First-principles data

HfWSi [#62], C-for-Si substitution (CSi), 1 in 8 | AM05 (remark: doubtful: it includes the strain energy of another functional's geometry) | energy of substitution: 2.27 eV
(10-11) PdAu2 surface [#166], 6.1 Å film | GGA-PBEsol | work function φ: 5.18 eV
Fe3S [#82] | GGA-PBEsol | lattice parameter a: 8.927 Å | lattice parameter c: 4.273 Å | mass per unit volume: 7.786 g/cm³ | average nearest-neighbor distance: 2.208 Å | min. internuclear distance: 2.183 Å [experiment: a = 9.144, c = 4.509 Å (powder, Powder X-ray diffraction), density 7.033 g/cm³ (Cr3P type, 298 K)]
Ti6GaSi [#187], neutral vacant Ti site (VTi) (site 2 of 2), 24-atom cell, from the pure elements | r²SCAN | E_form: 1.78 eV
SnGeSi4N8 [#6], neutral vacant N site (VN) (site 7 of 8), 28-atom cell, from the pure elements | r²SCAN | E_form: 1.92 eV
CdHg3Zn2S6 [P3m1] | HSE | calculated largest E_g near the Fermi energy: 1.256 eV | calculated HOMO-LUMO gap: 1.256 eV
V2Pd [#227], Co-for-Pd substitution (Co_Pd), 1 in 8 | r²SCAN | lattice parameter a: 6.872 Å | ⟨d_NN⟩ (dopant site, 16-fold coordination): 2.857 Å | ΔV/V (per-atom volumes): -0.826 %
PtSSe [#8], isolated sheet, 1 layer | rVV10 | energy of cleavage: 0.52 J/m²
Rb2PdP2 [Cmcm] | MACE-MPA-0 (machine-learned potential) | mean atomic volume: 29.9 Å³/atom
Ta2WVS8 [#156] | rVV10 | electronic DOS in a window of about ±0.4 eV centered on the Fermi energy: 0.447 states/eV per atom | spin polarisation near the Fermi level: -11.09 % | maximum atom-resolved spin moment: 0.860 Bohr magnetons
MgZn5S5Se [#6] | r²SCAN | lattice parameter a: 6.720 Å | unit-cell edge length b: 3.873 Å | lattice parameter c: 9.488 Å
(001) Nb2WMo8 surface [#12], 6.8 Å film | PET-MAD-S 1.6 (machine-learned potential) | surface formation energy: 3.11 J/m²
Sr2Zn4GeSi3 [#115], neutral O in an interstitial position (O_i), 30-atom cell, from the pure elements | BEEF-vdW (remark: doubtful: it includes the strain energy of another functional's geometry) | E_form: -2.97 eV
Ba4Sr2AlGaO2 [#139] | HSE | mean atomic volume: 30.9 Å³/atom
Ge3As2P [#12] | rVV10 | formation energy per atom: -0.02 eV per atom
Cu3AgZn2Si2S8 [#1] | HSE | mean atomic volume: 18.9 Å³/atom
VIr6Rh [P4/mmm], Fe substituting for Ir (next to 8 Ir and 4 Rh), 1 in 24 | r²SCAN | energy of substitution: -0.09 eV
La2YScO6 [#6], neutral vacant O site (VO) (site 6 of 6), 30-atom cell | GGA-PBEsol | calculated largest E_g near the Fermi energy: 2.967 eV | calculated HOMO-LUMO gap: 0.454 eV
TiCu3O4 [#10] | r²SCAN | lattice parameter a: 5.461 Å | unit-cell edge length b: 2.954 Å | lattice parameter c: 5.987 Å
Ag4SnSe5 [I4/m], (001) surface, 10.9 Å film | r²SCAN | electronic DOS in a window of about ±0.2 eV centered on the Fermi energy: 0.424 states/eV per atom
SrMgHfZrSb4 [#2] | MS-PBEl (remark: doubtful: it includes the strain energy of another functional's geometry) | formation energy per atom: -0.55 eV per atom
SrAu3Si2 [C2/m] | rev-vdW-DF2 | electronic DOS in a window of about ±0.4 eV centered on the Fermi energy: 0.369 states/eV per atom
Bi2Te3 [R3m] | rVV10 | mean atomic volume: 36.6 Å³/atom [experiment: Bi2Te3 (R-3m): volume 33.95 Å³/atom (diffraction)]
YSc7 [#225] | r2SCAN+SOC | electronic DOS in a window of about ±0.4 eV centered on the Fermi energy: 1.768 states/eV per atom